First-principles data

monoclinic Pd2Ni2AuIn5 (space group Pm), (001) plane strained biaxially by +2%; PBEsol; lattice parameter a 5.489 angstrom; b-axis length 4.480 angstrom; unit cell dimension c 7.534 angstrom; density 9.871 g/cm^3; mean nearest-neighbour distance 2.668 angstrom; shortest Ni–X distance (X in the first shell) 2.599 angstrom
hexagonal RbScO2 (space group P63/mmc); PBE; lattice parameter a 3.285 angstrom; unit cell dimension c 12.88 angstrom; density 4.481 g/cm^3; mean nearest-neighbour distance 2.352 angstrom; shortest O–X distance (X in the first shell) 2.183 angstrom; maximum first-shell O–neighbour separation r_max 2.183 angstrom [lab value: a = 3.25, c = 12.79 Å (β, X-ray diffraction)]
tetragonal KCo2Se2 (space group I4/mmm), at 1.5 GPa; PBE; lattice parameter a 3.865 angstrom; unit cell dimension c 13.05 angstrom; density 5.367 g/cm^3; mean nearest-neighbour distance 2.542 angstrom [lab value: KCo2Se2 (I4/mmm) at ambient pressure: a = 3.841, c = 13.802 Å (synchrotron powder diffraction)]
Ba2SrTi3O9 (space group Cmmm); PBE; lattice parameter a 5.653 angstrom; b-axis length 16.94 angstrom; unit cell dimension c 3.994 angstrom; density 5.641 g/cm^3; mean nearest-neighbour distance 2.156 angstrom; shortest Ti–X distance (X in the first shell) 1.984 angstrom
monoclinic TiRu3O8 (space group P2/m), (001) plane strained biaxially by -1%; PBEsol; lattice parameter a 4.480 angstrom; b-axis length 3.021 angstrom; unit cell dimension c 9.126 angstrom; density 6.441 g/cm^3; mean nearest-neighbour distance 1.939 angstrom; shortest O–X distance (X in the first shell) 1.915 angstrom
trigonal Mo2S3Se (space group P3m1), +1.2% [1-100] uniaxial strain; PBE+D3(BJ); lattice parameter a 3.206 angstrom; unit cell dimension c 12.21 angstrom; density 5.650 g/cm^3; mean nearest-neighbour distance 2.421 angstrom; shortest S–X distance (X in the first shell) 2.397 angstrom; maximum first-shell S–neighbour separation r_max 2.417 angstrom
monoclinic InGaAlN3 (space group Cm), +2% [100] uniaxial strain; PBE; lattice parameter a 12.35 angstrom; b-axis length 3.282 angstrom; unit cell dimension c 7.867 angstrom; density 5.472 g/cm^3; mean nearest-neighbour distance 1.976 angstrom; shortest Ga–X distance (X in the first shell) 1.968 angstrom
SnSi2CGe2 (space group Imm2); PBEsol; lattice parameter a 3.611 angstrom; b-axis length 3.836 angstrom; unit cell dimension c 16.45 angstrom; density 4.840 g/cm^3; mean nearest-neighbour distance 2.224 angstrom
Cs3KMn2F12 (space group P-4m2); PBE+U; lattice parameter a 6.364 angstrom; unit cell dimension c 8.974 angstrom
triclinic Zr2Br3Cl5 (space group P1); PBE+D3(BJ); lattice parameter a 6.310 angstrom; b-axis length 6.493 angstrom; unit cell dimension c 7.618 angstrom; density 3.364 g/cm^3; mean nearest-neighbour distance 2.443 angstrom; shortest Zr–X distance (X in the first shell) 2.328 angstrom
monoclinic YTaO4 (space group C2/m), -3% [100] uniaxial strain; PBE; lattice parameter a 13.17 angstrom; b-axis length 4.029 angstrom; unit cell dimension c 7.233 angstrom; density 6.016 g/cm^3; mean nearest-neighbour distance 1.978 angstrom; shortest Ta–X distance (X in the first shell) 1.847 angstrom [lab value: unstrained YTaO4 (phase not stated): density 7.5 g/cm³ (Nb-activated phosphor)]
rhombohedral MgGeN2 (space group R3m), (0001) plane strained biaxially by -2%; PBE; lattice parameter a 3.170 angstrom; unit cell dimension c 16.45 angstrom; density 4.349 g/cm^3; mean nearest-neighbour distance 1.878 angstrom; shortest Mg–X distance (X in the first shell) 1.986 angstrom; maximum first-shell Mg–neighbour separation r_max 2.162 angstrom [lab value: unstrained MgGeN2 (Pna21): density 4.41 g/cm³ (X-ray density, X-ray powder diffraction)]
monoclinic ScGaAl2N4 (space group Pm); PBEsol; lattice parameter a 5.142 angstrom; b-axis length 3.220 angstrom; unit cell dimension c 5.598 angstrom; density 4.025 g/cm^3; mean nearest-neighbour distance 1.919 angstrom; β (conventional cell) 90.18 deg
NbWSe2Te2 (space group P3m1), +2.4% uniaxial strain along [1-100]; rev-vdW-DF2; lattice parameter a 3.547 angstrom; unit cell dimension c 13.35 angstrom; density 7.994 g/cm^3; mean nearest-neighbour distance 2.644 angstrom; shortest Te–X distance (X in the first shell) 2.739 angstrom; maximum first-shell Te–neighbour separation r_max 2.812 angstrom
Li2TaNbO6 (space group R-3), +2.4% uniaxial strain along [0001]; LDA; lattice parameter a 5.063 angstrom; unit cell dimension c 13.97 angstrom; density 6.166 g/cm^3; mean nearest-neighbour distance 1.955 angstrom; shortest Nb–X distance (X in the first shell) 1.972 angstrom; maximum first-shell Nb–neighbour separation r_max 1.972 angstrom
monoclinic Rb2SrPbBr6 (space group P21/c); PBE; lattice parameter a 11.63 angstrom; b-axis length 8.093 angstrom; unit cell dimension c 8.490 angstrom; density 3.927 g/cm^3; mean nearest-neighbour distance 3.140 angstrom; β (conventional cell) 90.48 deg
Cd2PI (space group P3m1); rev-vdW-DF2; lattice parameter a 4.393 angstrom; unit cell dimension c 7.637 angstrom; density 4.980 g/cm^3; mean nearest-neighbour distance 2.621 angstrom; shortest P–X distance (X in the first shell) 2.464 angstrom; maximum first-shell P–neighbour separation r_max 2.541 angstrom
Li3Pb (space group Fm-3m); PBE; lattice parameter a 6.692 angstrom; density 5.054 g/cm^3; mean nearest-neighbour distance 2.898 angstrom [lab value: a = 6.687 Å (diffraction), density 5.06 g/cm³ (β-Li3Bi type, X-ray density, X-ray diffraction)]
cubic ZnCr2Se4 (space group Fd-3m), -0.8% [111] uniaxial strain; PBE; lattice parameter a 10.58 angstrom; density 5.448 g/cm^3; mean nearest-neighbour distance 2.497 angstrom; shortest Cr–X distance (X in the first shell) 2.538 angstrom; maximum first-shell Cr–neighbour separation r_max 2.540 angstrom; ⟨ε⊥⟩ 0.236 % [lab value: unstrained ZnCr2Se4 (spinel, Fd-3m): a = 10.44 Å, density 5.55 g/cm³ (X-ray)]
SnSi2 (space group I4/mmm); PBEsol; lattice parameter a 3.335 angstrom; unit cell dimension c 10.16 angstrom; density 5.138 g/cm^3; mean nearest-neighbour distance 2.670 angstrom; shortest Si–X distance (X in the first shell) 2.515 angstrom; maximum first-shell Si–neighbour separation r_max 2.515 angstrom
NaBr2F (space group P4/mmm); LDA; lattice parameter a 3.481 angstrom; unit cell dimension c 7.189 angstrom; density 3.847 g/cm^3; mean nearest-neighbour distance 2.390 angstrom; shortest Br–X distance (X in the first shell) 2.335 angstrom; maximum first-shell Br–neighbour separation r_max 2.427 angstrom
rhombohedral CuNbO3 (space group R-3c); PBE; lattice parameter a 5.211 angstrom; unit cell dimension c 14.39 angstrom; density 6.019 g/cm^3; mean nearest-neighbour distance 1.999 angstrom; shortest O–X distance (X in the first shell) 1.994 angstrom; maximum first-shell O–neighbour separation r_max 2.019 angstrom
rhombohedral In2GaAl2As5 (space group R3m), (11-20) plane strained biaxially by -3%; PBEsol; lattice parameter a 4.061 angstrom; unit cell dimension c 49.10 angstrom; density 5.041 g/cm^3; mean nearest-neighbour distance 2.444 angstrom; shortest Ga–X distance (X in the first shell) 2.402 angstrom; maximum first-shell Ga–neighbour separation r_max 2.496 angstrom
tetragonal HoMn4Al8 (space group I4/mmm); PBE; lattice parameter a 8.822 angstrom; unit cell dimension c 5.025 angstrom
tetragonal Mo4MnFeB4 (space group P4/m), (001) plane strained biaxially by +2%; PBEsol; lattice parameter a 5.838 angstrom; unit cell dimension c 3.089 angstrom; density 8.484 g/cm^3; mean nearest-neighbour distance 2.143 angstrom; shortest Fe–X distance (X in the first shell) 2.360 angstrom; maximum first-shell Fe–neighbour separation r_max 2.360 angstrom
LuTiNi11 (space group Imm2); PBE; lattice parameter a 4.664 angstrom; b-axis length 8.199 angstrom; unit cell dimension c 8.265 angstrom
Cu2InAlO4 (space group P2/m); r2SCAN; lattice parameter a 5.406 angstrom; b-axis length 3.059 angstrom; unit cell dimension c 5.989 angstrom; density 5.869 g/cm^3; mean nearest-neighbour distance 1.891 angstrom; β (conventional cell) 108.0 deg
tetragonal Re3Ir (space group I4/mmm), (001) plane strained biaxially by -1%; r2SCAN; lattice parameter a 3.836 angstrom; unit cell dimension c 7.818 angstrom; density 21.67 g/cm^3; mean nearest-neighbour distance 2.713 angstrom; shortest Ir–X distance (X in the first shell) 2.713 angstrom; maximum first-shell Ir–neighbour separation r_max 2.738 angstrom
CdZn2S3 (space group R3), +2% biaxial strain in the (0001) plane; PBE; lattice parameter a 6.995 angstrom; unit cell dimension c 19.24 angstrom; density 4.148 g/cm^3; mean nearest-neighbour distance 2.407 angstrom; shortest Zn–X distance (X in the first shell) 2.359 angstrom; maximum first-shell Zn–neighbour separation r_max 2.448 angstrom
orthorhombic TiMoO4F2 (space group Pmmm), at 2 GPa; PBE; lattice parameter a 3.760 angstrom; b-axis length 3.998 angstrom; unit cell dimension c 7.599 angstrom; density 3.574 g/cm^3; mean nearest-neighbour distance 1.887 angstrom; mean bond length between the Ti site and its 6 nearest neighbours 1.953 angstrom
orthorhombic SnSi3Ge4 (space group I212121); r2SCAN; lattice parameter a 5.681 angstrom; b-axis length 5.692 angstrom; unit cell dimension c 22.70 angstrom; density 4.465 g/cm^3; mean nearest-neighbour distance 2.434 angstrom
alpha-AuO2F6, at 1.5 GPa; r2SCAN+D3(BJ); lattice parameter a 4.655 angstrom; b-axis length 4.852 angstrom; unit cell dimension c 4.969 angstrom; density 5.322 g/cm^3; mean nearest-neighbour distance 1.749 angstrom; shortest O–X distance (X in the first shell) 1.164 angstrom [lab value: AuO2F6 (P-1): a = 4.935, b = 4.98, c = 5.013 Å (single crystal, 151 K, single-crystal X-ray diffraction, on the paper's own axes)]